First-principles data

According to PBE, Ag8SO3 in F-43m has a crystallographic density D$_{x}$ of 6.361 g/cm³, an avg. NN distance r$_{NN}$ of 2.117 Å, a unit cell dimension a of 9.949 Å, an average nearest-neighbor distance around O (CN = 4) of 2.118 Å and an average nearest-neighbor distance around S (CN = 4) of 2.263 Å.

At the PBEsol level, Li16Nb2P8O in R-3 shows a crystallographic density D$_{x}$ of 2.198 g/cm³, an avg. NN distance r$_{NN}$ of 2.335 Å, a unit cell dimension a of 7.011 Å, a length of lattice vector c of 29.84 Å and an average nearest-neighbor distance around Nb (CN = 4) of 2.362 Å.

According to PBE, the magnesium zinc tin oxide MgZnSnO$_{4}$ in Pmc2$_{1}$ has a crystallographic density D$_{x}$ of 5.377 g/cm³, an avg. NN distance r$_{NN}$ of 1.982 Å, a unit cell dimension a of 3.204 Å, a b-axis lattice constant of 5.194 Å, a length of lattice vector c of 10.11 Å and an average nearest-neighbor distance around Mg (CN = 6) of 2.170 Å.

At the PBEsol level, the gallium aluminum phosphide GaAlP$_{2}$ in Cm shows a crystallographic density D$_{x}$ of 3.246 g/cm³, an avg. NN distance r$_{NN}$ of 2.360 Å, a unit cell dimension a of 16.79 Å, a b-axis lattice constant of 3.860 Å, a length of lattice vector c of 7.720 Å and an angle β between the conventional lattice vectors a and c of 103.3 degrees.

According to LDA, BST50 (BaSrTi$_{2}$O$_{6}$) in Fm-3m has a crystallographic density D$_{x}$ of 5.791 g/cm³, an avg. NN distance r$_{NN}$ of 2.116 Å, a unit cell dimension a of 7.818 Å, an average nearest-neighbor distance around Sr (CN = 12) of 2.764 Å and an average nearest-neighbor distance around Ba (CN = 12) of 2.764 Å.

According to PBEsol, ordered In0.25Ga0.25Al0.5 in Pm has a crystallographic density D$_{x}$ of 5.169 g/cm³, an avg. NN distance r$_{NN}$ of 2.804 Å, a unit cell dimension a of 5.122 Å, a b-axis lattice constant of 3.018 Å, a length of lattice vector c of 10.14 Å and an angle β between the conventional lattice vectors a and c of 102.3 degrees.

At the PBE level, Sc3GaO6 in R3 shows a crystallographic density D$_{x}$ of 4.343 g/cm³, an avg. NN distance r$_{NN}$ of 2.029 Å, a unit cell dimension a of 5.297 Å, a length of lattice vector c of 14.19 Å and an average nearest-neighbor distance around Sc (CN = 6) of 2.141 Å.

According to PBEsol, Al$_{3}$InP$_{2}$As$_{2}$ in Fmm2 has a crystallographic density D$_{x}$ of 3.715 g/cm³, an avg. NN distance r$_{NN}$ of 2.418 Å, a unit cell dimension a of 8.010 Å, a b-axis lattice constant of 8.032 Å, a length of lattice vector c of 11.33 Å and an average nearest-neighbor distance around In (CN = 4) of 2.576 Å.

At the r2SCAN level, Fe$_{4}$Cu$_{2}$PtNi intermetallic in Amm2 shows a crystallographic density D$_{x}$ of 10.27 g/cm³, an avg. NN distance r$_{NN}$ of 2.515 Å, a unit cell dimension a of 4.209 Å, a b-axis lattice constant of 5.064 Å, a length of lattice vector c of 9.167 Å and an average nearest-neighbor distance around Fe (CN = 12) of 2.584 Å.

At the r2SCAN level, InSn$_{3}$ intermetallic in Fm-3m (remark: doubtful: the k-mesh, or the interpolation on it, may be too coarse) shows a crystallographic density D$_{x}$ of 7.175 g/cm³, an avg. NN distance r$_{NN}$ of 3.283 Å, a unit cell dimension a of 7.583 Å, an average nearest-neighbor distance around In (CN = 8) of 3.283 Å and an average nearest-neighbor distance around Sn (CN = 8) of 3.283 Å.

At the PBEsol level, PtIr$_{3}$Ge$_{2}$Si$_{2}$ in Pm shows a crystallographic density D$_{x}$ of 13.51 g/cm³, an avg. NN distance r$_{NN}$ of 2.429 Å, a unit cell dimension a of 5.517 Å, a b-axis lattice constant of 3.498 Å, a length of lattice vector c of 6.198 Å and an angle β between the conventional lattice vectors a and c of 90.38 degrees.

According to r2SCAN, Ag$_{4}$BC$_{3}$ in P-6m2 has a crystallographic density D$_{x}$ of 7.195 g/cm³, an avg. NN distance r$_{NN}$ of 2.025 Å, a unit cell dimension a of 4.828 Å, a length of lattice vector c of 5.469 Å, an average nearest-neighbor distance around B (CN = 2) of 1.433 Å and an average nearest-neighbor distance around C (CN = 2) of 1.345 Å.

At the PBE level, GaBSbP in I212121 shows a crystallographic density D$_{x}$ of 5.007 g/cm³, an avg. NN distance r$_{NN}$ of 2.204 Å, a unit cell dimension a of 5.298 Å, a b-axis lattice constant of 5.339 Å, a length of lattice vector c of 10.94 Å and an average nearest-neighbor distance around P (CN = 4) of 2.193 Å.

In experiments on SrMg2 (P63/mmc), a = 6.475, c = 10.433 Å. At the PBEsol level, SrMg$_{2}$ Laves phase shows a crystallographic density D$_{x}$ of 2.478 g/cm³, an avg. NN distance r$_{NN}$ of 3.321 Å, a unit cell dimension a of 6.442 Å, a length of lattice vector c of 10.16 Å and an average nearest-neighbor distance around Sr (CN = 16) of 3.776 Å.

At the PBEsol level, the titanium zirconium nitride Ti$_{3}$Zr$_{2}$N$_{5}$ in C2/m shows a crystallographic density D$_{x}$ of 6.339 g/cm³, an avg. NN distance r$_{NN}$ of 2.126 Å, a unit cell dimension a of 9.729 Å, a b-axis lattice constant of 4.377 Å, a length of lattice vector c of 6.878 Å and an angle β between the conventional lattice vectors a and c of 134.9 degrees.

According to r2SCAN, the palladium zirconium silicide Pd$_{4}$ZrSi in P-6 has a crystallographic density D$_{x}$ of 9.664 g/cm³, an avg. NN distance r$_{NN}$ of 2.594 Å, a unit cell dimension a of 7.272 Å, a length of lattice vector c of 6.135 Å and an average nearest-neighbor distance around Zr (CN = 9) of 2.771 Å.

At the PBEsol level, CsRbO2 in Imm2 shows a crystallographic density D$_{x}$ of 4.397 g/cm³, an avg. NN distance r$_{NN}$ of 2.176 Å, an average nearest-neighbor distance around Cs (CN = 6) of 2.921 Å and an average nearest-neighbor distance around Rb (CN = 6) of 2.879 Å.

According to PBE, HfTi2Si3C6 in P31m has a crystallographic density D$_{x}$ of 4.865 g/cm³, an avg. NN distance r$_{NN}$ of 1.936 Å, a unit cell dimension a of 5.695 Å, a length of lattice vector c of 5.232 Å, an average nearest-neighbor distance around Hf (CN = 4) of 2.142 Å and an average nearest-neighbor distance around Ti (CN = 4) of 2.009 Å.

At the r2SCAN level, Y$_{3}$AgAu$_{2}$Mg$_{3}$ intermetallic in Amm2 shows a crystallographic density D$_{x}$ of 6.850 g/cm³, an avg. NN distance r$_{NN}$ of 2.880 Å, a unit cell dimension a of 4.478 Å, a b-axis lattice constant of 12.23 Å, a length of lattice vector c of 7.447 Å and an average nearest-neighbor distance around Ag (CN = 6) of 2.962 Å.

According to PBE, the yttrium nickel platinum antimonide Y$_{4}$Ni$_{3}$PtSb$_{4}$ in P-43m has a crystallographic density D$_{x}$ of 7.566 g/cm³, an avg. NN distance r$_{NN}$ of 2.777 Å, a unit cell dimension a of 6.435 Å, an average nearest-neighbor distance around Ni (CN = 8) of 2.772 Å and an average nearest-neighbor distance around Pt (CN = 8) of 2.831 Å.

At the PBE level, CsYCdTe$_{2}$Se in Cmcm shows a crystallographic density D$_{x}$ of 5.076 g/cm³, an avg. NN distance r$_{NN}$ of 2.987 Å, a unit cell dimension a of 4.489 Å, a b-axis lattice constant of 17.00 Å, a length of lattice vector c of 11.46 Å and an average nearest-neighbor distance around Se (CN = 3) of 2.821 Å.

At the PBEsol level, the scandium aluminum gallium oxide ScAlGa$_{2}$O$_{6}$ in R3 shows a crystallographic density D$_{x}$ of 5.149 g/cm³, an avg. NN distance r$_{NN}$ of 1.926 Å, a unit cell dimension a of 5.025 Å, a length of lattice vector c of 13.60 Å, an average nearest-neighbor distance around Al (CN = 6) of 1.928 Å and an average nearest-neighbor distance around Sc (CN = 6) of 2.105 Å.

According to r2SCAN, BaCaH$_{4}$Ge$_{2}$O$_{8}$ in I-4 has a crystallographic density D$_{x}$ of 4.102 g/cm³, an avg. NN distance r$_{NN}$ of 1.442 Å, a unit cell dimension a of 7.370 Å, a length of lattice vector c of 6.778 Å, an average nearest-neighbor distance around Ba (CN = 8) of 2.722 Å and an average nearest-neighbor distance around Ca (CN = 8) of 2.601 Å.

According to PBE, the nickel hafnium titanium oxide Ni$_{2}$HfTiO$_{6}$ in R3 has a crystallographic density D$_{x}$ of 6.725 g/cm³, an avg. NN distance r$_{NN}$ of 1.978 Å, a unit cell dimension a of 5.204 Å, a length of lattice vector c of 13.89 Å, an average nearest-neighbor distance around Ti (CN = 6) of 2.008 Å and an average nearest-neighbor distance around Hf (CN = 6) of 2.109 Å.

According to PBE+D3(BJ), ZnCdHg2I8 in I-42m has a crystallographic density D$_{x}$ of 5.643 g/cm³, an avg. NN distance r$_{NN}$ of 2.750 Å, a unit cell dimension a of 6.133 Å, a length of lattice vector c of 24.94 Å, an average nearest-neighbor distance around Cd (CN = 4) of 2.821 Å and an average nearest-neighbor distance around Zn (CN = 4) of 2.640 Å.

At the PBE level, ZnCdP2O7 in C2 shows a crystallographic density D$_{x}$ of 4.445 g/cm³, an avg. NN distance r$_{NN}$ of 1.657 Å, a unit cell dimension a of 6.741 Å, a b-axis lattice constant of 8.681 Å, a length of lattice vector c of 4.590 Å and an angle β between the conventional lattice vectors a and c of 101.9 degrees.

According to PBEsol, In$_{2}$Ga$_{3}$AlAs$_{5}$P in Cm has a crystallographic density D$_{x}$ of 5.033 g/cm³, an avg. NN distance r$_{NN}$ of 2.457 Å, a unit cell dimension a of 15.14 Å, a b-axis lattice constant of 4.061 Å, a length of lattice vector c of 9.723 Å and an angle β between the conventional lattice vectors a and c of 105.9 degrees.

At the PBEsol level, ordered In0.5Ga0.5AlSe0.5S2.5 in Pm shows a crystallographic density D$_{x}$ of 3.392 g/cm³, an avg. NN distance r$_{NN}$ of 2.303 Å, a unit cell dimension a of 5.831 Å, a b-axis lattice constant of 3.683 Å, a length of lattice vector c of 10.89 Å and an angle β between the conventional lattice vectors a and c of 90.46 degrees.

At the LDA level, BaSrZrSnO6 in F-43m shows a crystallographic density D$_{x}$ of 6.411 g/cm³, an avg. NN distance r$_{NN}$ of 2.213 Å, a unit cell dimension a of 8.193 Å, an average nearest-neighbor distance around Ba (CN = 12) of 2.897 Å and an average nearest-neighbor distance around Sr (CN = 12) of 2.897 Å.

According to PBEsol, the gallium indium nitride Ga$_{2}$InN$_{3}$ in P2$_{1}$/m has a crystallographic density D$_{x}$ of 6.572 g/cm³, an avg. NN distance r$_{NN}$ of 1.969 Å, a unit cell dimension a of 5.630 Å, a b-axis lattice constant of 3.061 Å, a length of lattice vector c of 8.695 Å and an angle β between the conventional lattice vectors a and c of 92.27 degrees.

At the PBE+D3(BJ) level, In$_{2}$Ga$_{2}$TeS$_{3}$ in R3m shows a crystallographic density D$_{x}$ of 4.788 g/cm³, an avg. NN distance r$_{NN}$ of 2.520 Å, a unit cell dimension a of 3.858 Å, a length of lattice vector c of 47.86 Å, an average nearest-neighbor distance around S (CN = 3) of 2.457 Å and an average nearest-neighbor distance around Te (CN = 3) of 2.792 Å.

Experiment gives Cs2Se3 (Cmc21) a = 8.015, b = 11.406, c = 8.282 Å (diffraction, on the paper's own axes). According to PBEsol, the cesium selenide Cs$_{2}$Se$_{3}$ in Cmc2$_{1}$ has a crystallographic density D$_{x}$ of 4.640 g/cm³, an avg. NN distance r$_{NN}$ of 2.851 Å, a unit cell dimension a of 7.742 Å, a b-axis lattice constant of 11.56 Å, a length of lattice vector c of 8.037 Å and an average nearest-neighbor distance around Cs (CN = 7) of 3.627 Å.